Simulation summary

DFT (LDA) gives spinel MgCr₂O₄ a unit-cell parameter a of 8.191 angstrom. When it is measured, a = 8.333 Å (picrochromite, spinel, 299 K, X-ray diffraction).

HSE06+D3 gives D019 YAl3 (P63/mmc) a unit-cell parameter a of 6.113 angstrom and a cell length c of 4.588 angstrom. In experiments on it, a = 6.276, c = 4.582 Å.